How well do first-principles methods describe Ba3Lu2Zn5O11 (F-43m)?

Volume. Calculations give 14.49 Å³/atom with r2SCAN. Experiment gives 14.49 Å³/atom (diffraction).